Within PBE+D3(BJ), Bi$_2$Sb$_2$Se$_3$Te$_3$ (R3m) ([1$\bar{1}$00] axis strained by +2%, remaining dimensions unchanged) is found to have an avg. NN distance r$_{NN}$ of 2.989 angstrom, a distance from antimony to the closest atom in its first coordination shell of 2.987 angstrom and a longest Sb bond length in the first coordination shell of 3.044 angstrom.
Within HSE, BaO$_6$SrTi$_2$ (Cm) is found to have a calculated band gap of 3.5 eV. When Ba0.5Sr0.5TiO3 (alloy, Pm-3m) is measured, the optical gap is 3.96 eV (film).
Al$_3$As$_2$Sb (Imm2) (+2.4% uniaxial strain parallel to [100]) was studied in r2SCAN+rVV10, where its calculated minimum vertical band gap equals 1.399 eV.
Pb3Sn2S5 (C2/m) (+3.38% shear strain between [100] and [010]) was studied in DFT-LDA, where its calculated band gap equals 0.0 eV.
C54 Si$_2$Ti (ε$_{biax}$ = +0.5% in the (001) plane) was studied in SevenNet-l3i5 (machine-learned potential), where its volume per atom equals 14 Å³ per atom. As measured, unstrained Si2Ti (Fddd) has a volume of 14.14 Å³/atom (diffraction).
NbS$_{10}$Ta$_3$ (P4mm) was studied in r²SCAN (remark: doubtful: it includes the strain energy of another functional's geometry), where its formation enthalpy equals -0.6 eV/atom.
Within SevenNet-0 (machine-learned potential), Ag$_2$F$_6$KV (Fm$\bar{3}$m) is found to have a lowest Γ-point phonon frequency excluding acoustic modes (imaginary reported as negative) of -127.6 cm⁻¹.
Ge$_2$SSe (P2$_1$/m) (strained +3% in shear between [100] and [010]) was studied in rev-vdW-DF2, where its m$_h$* (harmonic average over directions) equals 0.500 m0, its strain-induced change in total energy equals 2.653 meV per atom and its shear stress equals 1.286 GPa.
Within GLLB-SC, Al$_2$GaInO$_6$ (R3) (strained +0.75% in shear between [1$\bar{1}$00] and [0001]) (remark: doubtful) is found to have a m$_h$* (harmonic average over directions) of 2.082 m0.
Within GGA-PBEsol, CuNi$_2$Ti (Fm$\bar{3}$m) is found to have a formation enthalpy of -0.3 eV/atom.
Ge$_4$NiPd$_2$Pt (Pm) (-4.5% biaxial strain parallel to (001), zero out-of-plane strain) was studied in AM05, where its calculated band gap equals 0.0 eV.
ThMn12-type DyTiFe11 (No. 44) was studied in GGA-PBE, where its unit-cell edge length a equals 4.710 angstrom, its b-axis lattice constant equals 8.423 angstrom and its c-axis lattice parameter equals 8.501 angstrom.
Br$_6$CsLi$_4$Rb (C2/m) was studied in PET-OMAD-S (machine-learned potential) (remark: without LO-TO splitting), where its ω$_{max}$(Γ) equals 325 cm⁻¹.
tetragonal LaO$_4$V (ε$_{biax}$ = +3% in the (100) plane) was studied in r²SCAN, where its strain-induced change in total energy equals 21.44 meV per atom and its avg. in-plane stress (+ = tension) equals 7.238 GPa.
Cr$_2$K$_3$NaO$_8$ (P$\bar{3}$m1) was studied in LAK, where its average electron effective mass equals 5.16 m0.
C$_5$PbSi$_4$ (R3m) was studied in SevenNet-l3i5 (machine-learned potential), where its C$_{44}$ equals 81.32 GPa, its isotropic Poisson ratio (VRH) equals 0.283, its polycrystalline longitudinal sound velocity equals 7.800 km/s, its transverse elastic wave velocity in the polycrystal equals 4.290 km/s and its Debye temperature derived from elastic moduli equals 623.7 K.